* Mg2TiGeO6 (space group R3), -2.4% biaxial strain in the (10-10) plane: PBE electron band mass 1.43 m₀
* La₂TiCrO₇ (lanthanum titanium chromium oxide) (space group No. 36): r2SCAN largest atomic spin magnetic moment 1.990 Bohr magnetons
* MnPtSTe (space group No. 160): PET-OMat-S (machine-learned potential) (remark: doubtful: it includes the strain energy of another functional's geometry) formation energy -0.18 eV per atom
* TiW2NbC4 (space group Pmm2), at 5 GPa: r2SCAN mean atomic volume 10.7 Å3/atom
* zirconium monosulfide (space group No. 129): rev-vdW-DF2 mean atomic volume 17.9 Å3/atom; vs measured: volume 19.88 Å³/atom (diffraction)
* Be₄La₂O₁₀ScY (space group No. 1): PBEsol calculated min. direct gap 4.254 eV
* PtCoSi (space group Pm): RPBE (remark: doubtful) formation energy -0.45 eV per atom
* Zn₃Al₂SnO₈ (zinc aluminum tin oxide) (space group No. 8): PBEsol (remark: doubtful) directionally averaged hole effective mass (harmonic mean) 1.891 m₀
* GeN₄Pb₂Zr (space group No. 8), -3% biaxial strain parallel to (100): GLLB-SC directionally averaged hole effective mass (harmonic mean) 0.769 m₀
* tungsten mononitride (space group No. 194): optB88-vdW total DOS at the Fermi energy 0.310 states/eV per atom
* B1 magnesium oxide, -2.4% biaxial strain parallel to (001): GW (G0W0 from LDA) calculated min. direct gap 7.504 eV; vs measured: unstrained MgO (rock-salt, Fm-3m): band gap 7.8 eV (approximate)
* Li-Mg-Ga compound LiMg₂Ga (space group No. 225): vdW-DF-C09 second-order elastic constant C44 40.11 GPa, νH 0.255, speed of sound (longitudinal, polycrystalline) 5.088 km/s, vt (polycrystal) 2.920 km/s, Debye temperature from elastic constants 365.8 K
* scandium aluminate (space group No. 8), [001] axis strained by -3.6%, remaining dimensions unchanged: PBE directionally averaged hole effective mass (harmonic mean) 2.881 m₀
* Mn-Fe-Sn compound Mn₅FeSn₂ (space group No. 38), +1.2% biaxial strain parallel to (010): LDA density of states N(E) averaged over approximately EF ± 0.2 eV 1.173 states/eV per atom, spin polarization near the Fermi level 0.60 %, largest atomic spin magnetic moment 2.310 Bohr magnetons
* YScAl2O6 (space group P-3m1): SevenNet-0+D3(BJ) (machine-learned potential) (remark: without LO-TO splitting) highest Γ-point phonon frequency 823 1/cm
* TiBiFe₂O₆ (titanium bismuth iron oxide) (space group No. 146), -1.5% [0001] uniaxial strain: SevenNet-0 (machine-learned potential) (remark: not the ground state) mean atomic volume 12.0 Å3/atom
* HfTiV2O8 (space group P2): PBE mean atomic volume 12.0 Å3/atom
* Nb-Mo-Al compound Nb₃Mo₃Al₂ (space group No. 25): PBEsol formation energy -0.22 eV per atom
* SnSi₄ (tin silicide) (space group No. 8), +2.4% biaxial strain parallel to (001): PBEsol E_strain 13.24 meV/atom, ⟨σ∥⟩ (tension positive) 3.794 GPa
* Cu2CdGeSe4 (space group I-42m): r2SCAN (remark: without LO-TO splitting) highest Γ-point phonon frequency 264 1/cm; vs measured: Cu2CdGeSe4 (Pmn21): highest zone-centre phonon 277 cm⁻¹ (powder, 295 K, micro-Raman)
* InGa2As3 (space group P3m1), +0.8% biaxial strain in the (10-10) plane: PBE0 (remark: doubtful: the step to a band edge, which was taken from another method's bands, may not hold here) calculated VBM–CBM gap 1.10 eV
* zinc-blende ZnTe, +2% biaxial strain parallel to (001): PBEsol calculated min. direct gap 1.081 eV; vs measured: unstrained ZnTe (F-43m): band gap 2.3 eV (bulk)
* B2 AgZn: r2SCAN second-order elastic constant C44 62.43 GPa, νH 0.395; vs measured: C44 54.8 GPa (ultrasonic pulse-echo data of Matsuo 1980)
* InGaAl₂N₄ (indium gallium aluminum nitride) (space group No. 156): r2SCAN (remark: without LO-TO splitting) highest Γ-point phonon frequency 823 1/cm